Calculated properties

Crystal & Space group & System & Theory & Remark & Result & observed \\
\hline
TiNiC & P-62m & - & GGA-PBEsol & without LO-TO splitting & maximum zone-center phonon frequency (no LO-TO splitting) 519 cm-1 & - \\
NaBeAs & No. 129 & - & HSE & - & calculated band gap 1.97 eV & - \\
zinc telluride (ZnTe) & No. 181 & +2.4% biaxial (11-20) strain at constant perpendicular cell length & WC & without LO-TO splitting & maximum zone-center phonon frequency (no LO-TO splitting) 198 cm-1 & unstrained ZnTe (zinc blende, F-43m): highest zone-centre phonon = 177 cm⁻¹ (single crystal, 300 K, off-resonance Raman) \\
lead diselenide (PbSe2) & No. 205 & - & GGA-PBEsol & - & average volume per atom 30.4 A^3/atom & - \\
MgCuAl4 & No. 12 & lattice parameters set to MgAgAl4 values & GGA-PBEsol & without LO-TO splitting & maximum zone-center phonon frequency (no LO-TO splitting) 314 cm-1 & - \\
Cu6AlGe & No. 187 & - & HSE & - & average volume per atom 12.6 A^3/atom & - \\
Au2CdI4 & No. 121 & - & GGA-PBEsol & - & CBM effective mass 0.13 m0 & - \\
SnSTe & P-3m1 & - & DFT-LDA & - & calculated band gap 0.00 eV & - \\
IrCo4 & No. 166 & - & HSE & - & D(E) averaged from about 0.2 eV below to about 0.2 eV above E_F 0.426 states/eV per atom; spin polarization ratio near the Fermi energy -48.58 %; largest single-site spin moment (m_max) 2.166 μ_B & - \\
Pt2MgGa & No. 123 & - & PET-OMAD-S (machine-learned potential) & - & average volume per atom 15.0 A^3/atom & - \\
InGaOSe2 & No. 9 & - & mTASK & - & calculated band gap 2.92 eV & - \\
In4S2TeSe3 & No. 1 & - & r2SCANh & - & calculated band gap 1.86 eV & - \\
magnesium orthogermanate (Mg2GeO4) & No. 74 & - & r2SCAN+D3(BJ)-ATM & - & calculated lowest direct bandgap 4.022 eV & Mg2GeO4 (spinel, Fd-3m): optical gap = 5.1 eV (film, spectroscopic ellipsometry) \\
YNaOS & No. 166 & - & GGA-PBEsol & without LO-TO splitting & maximum zone-center phonon frequency (no LO-TO splitting) 524 cm-1 & - \\
MgZn2O3 & No. 139 & under 1.5 GPa pressure & r²SCAN & - & relative volume change -0.797 % & - \\
Pt2InZn & Pmmm & - & PET-OMAD-S (machine-learned potential) & without LO-TO splitting & maximum zone-center phonon frequency (no LO-TO splitting) 197 cm-1 & - \\
YScAuAg & F-43m & - & r²SCAN & - & formation energy -0.60 eV per atom & - \\
Na2Be2AsP & No. 74 & - & AM05 & doubtful: it includes the strain energy of another functional's geometry & NaBeP–NaBeAs mixing energy (P4/nmm endmembers as reference) 1.123 meV atom⁻¹ & - \\
Sn3S2Se4 & No. 8 & - & PET-OMat-S+D3(BJ) (machine-learned potential) & - & bulk modulus K 34 GPa & - \\
AgZrSe2 & No. 164 & - & optB88-vdW & - & Debye temperature Θ_D from the average sound velocity 216.4 K & - \\
Cd2Zn5O7 & No. 160 & lattice parameters set to Mg2Zn5O7 values & HSE & - & calculated band gap 1.21 eV & - \\
Mg3Pb4S7 & No. 166 & uniaxially strained by +2.25% along [0001] & r²SCAN & - & average volume per atom 22.9 A^3/atom & - \\
Hf3TiC4 & No. 221 & - & HSE03 & - & D(E) averaged from about 0.2 eV below to about 0.2 eV above E_F 0.069 states/eV per atom & - \\
B2 PdCu & No. 221 & - & HISS & - & calculated band gap 0.00 eV & band gap = 0 eV (metallic, no gap) \\